DFT results

With GGA-PBE, we obtain for Sr4PdPb (Pmn21) a theoretical electronic band gap of 0.0 eV.

Calculations on monoclinic tin chloride (SnCl4) (P2/c, no. 13) with r2SCAN+D3(BJ) yield a mean Sn-site bond distance (CN = 6) of 2.475 Å.

With PET-MAD-S 1.6 (machine-learned potential), we obtain for wurtzite InAs an elastic tensor component C44 of 22.55 GPa, a Poisson's ratio (Hill) of 0.294, a Vickers hardness H_V from an empirical formula of 4.052 GPa, a polycrystalline longitudinal sound velocity of 4.076 km s⁻¹, a shear sound speed (polycrystalline) of 2.200 km s⁻¹ and a Θ_D (elastic) of 239.6 K. In experiments on InAs (F-43m), the Poisson's ratio is 0.282 (isotropic average of measured elastic constants), the longitudinal speed of sound is 4.35 km/s, the transverse speed of sound is 2.35 km/s and the Debye temperature is 249 K (bulk value). In experiments on InAs (sphalerite, F-43m), the microindentation hardness is 330 kgf/mm².

Calculations on rhombohedral TaWCSi (R3m, no. 160) with GGA-PBE yield an atomic volume of 14 Å^3/atom.